Calculated properties

formula, symmetry, case, method, remark, result, lab value
ordered Mn5Ge1.5Si1.5, "P-62m, no. 189", -, r2SCAN meta-GGA, -, energy of the cheapest swap of two unlike atoms -0.09 eV, -
LiYI4, P2/m, (001) surface, r2SCAN meta-GGA, -, surface energy 0.02 J/m2, -
GdPdZn, "P-62m, no. 189", -, r2SCAN meta-GGA, -, calculated band gap 0.00 eV, -
Zn2TeS, Cm, -, r2SCAN+rVV10, -, magnetic moment 0.00 μB/atom, -
Ra2Mg16Ga, R3m, compare: mixture, GGA-PBEsol, -, volume in PBEsol 26.08 Å³ per atom; formation energy in PBEsol -0.047 eV per atom, -
BaGa2Sb2, "Pnma, no. 62", zinc interstitial, a hydrogen-like model (on r2SCAN+rVV10's band mass), a hydrogen-like estimate, "defect's donor level, below the conduction-band bottom 0.01 eV; defect's deepest level, from the nearer band edge 0.03 eV", -
Ba2IrO4, I4/mmm, -, GGA-PBEsol, -, bulk modulus 131 GPa, -
AuBe35O36, "P3m1, no. 156", -, r2SCAN meta-GGA, the magnetic order is undecided, magnetic moment 0.01 μB/atom, -
TlTaBr3Cl3, R3m, -, r2SCAN+rVV10, -, magnetic moment 0.00 μB/atom, -
Ag8Al7MgO16, "P-3m1, no. 164", -, r2SCANh, -, density 6.27 g/cm³; energy above competing phases 25 meV/atom, -
sulvanite-type copper niobium sulfide, -, "neutral vacancy on the sulfur sublattice, S-rich", B3LYP, -, formation energy 3.48 eV, -
Co2Ge2Tm, "I4/mmm, no. 139", -, r2SCAN meta-GGA, 4f levels left out, calculated band gap 0.00 eV, -
Ag2HgSe4Si, "Pmn21, no. 31", -, r2SCAN+rVV10, -, formation energy -0.30 eV/atom, -
(111)-oriented cubic magnesium germanide surface, -, -, r2SCAN+rVV10, -, surface energy 0.76 J/m2, -
delta-tantalum nitride, "Fm-3m, no. 225", -, r2SCAN meta-GGA, -, volume 10.6 Å³/atom, TaN (P6/mmm): volume = 11.28 Å³/atom (diffraction)
F48Ge7Sn8W, "Fmmm, no. 69", -, r2SCAN0, -, formation energy -2.59 eV/atom, -
CGe8S48Si15, "P1, no. 1", -, DD-r2SCANH with spin-orbit coupling, -, calculated band gap 3.26 eV, -
(110)-oriented ordered Sr0.75Ca0.25O surface, "Pm-3m, no. 221", -, the study of adsorption in HSE06+D4 (starting from r2SCAN's structures), -, adsorption energy of F by HSE06+D4 0.313 eV, -
(11-22)-oriented BiO6RuTi surface, "P312, no. 149", -, r2SCAN meta-GGA, -, adsorption energy of H2O by r2SCAN -0.96 eV; adsorption energy of NH3 by r2SCAN -1.03 eV; adsorption energy of H2O less that of NH3 by r2SCAN 0.066 eV, -
Au4BaSn12, "Im-3, no. 204", -, r2SCAN meta-GGA, -, density 8.64 g/cm³; energy above competing phases -6 meV/atom; cohesive energy 3.46 eV/atom; states at Fermi level 0.33 per eV per atom, -
(20-21)-oriented Os3W surface, "P63/mmc, no. 194", -, r2SCAN meta-GGA, -, surface energy 3.54 J/m2, -
Sb5Sc6Te, "C2/m, no. 12", -, r2SCAN meta-GGA, -, shear modulus 43 GPa; Young's modulus 107 GPa, -
FeMnO6Y2, "P21/c, no. 14", -, r2SCAN+U, -, largest atomic moment 3.89 μB; magnetisation 0.00 T; lead of parallel spins over the best other order -80 meV per magnetic atom, -
HfN6Sc5, "C2/m, no. 12", -, r2SCAN meta-GGA, -, surface energy of the lowest termination of the easiest face 1.44 J/m²; work function of the lowest termination of the easiest face 2.42 eV, -